Simulation summary

- Mg3O6Te (R-3, #148): HSE06 calculated band gap 5.10 eV
- Bi2O21S6 (P-1, #2): GW (G0W0@r²SCAN) calculated band gap 7.37 eV
- marcasite-type As2Ru: HSE06 calculated band gap 0.96 eV [experiment: band gap 0.8 eV]
- ordered Mg0.75Hg0.25S (P-43m, #215): HSE06 calculated band gap 2.99 eV
- O2RbSb (C2/c, #15): HSE06 calculated band gap 3.22 eV
- HfOS (P2_13, #198): HSE06 calculated band gap 4.01 eV
- AlCuSe4Zn2 (I-42m, #121): HSE06 calculated band gap 2.24 eV
- NiO6Sr2W (I4/m, #87): r²SCAN+U calculated band gap 3.50 eV [experiment: band gap 3.3 eV (powder, UV-vis diffuse reflectance)]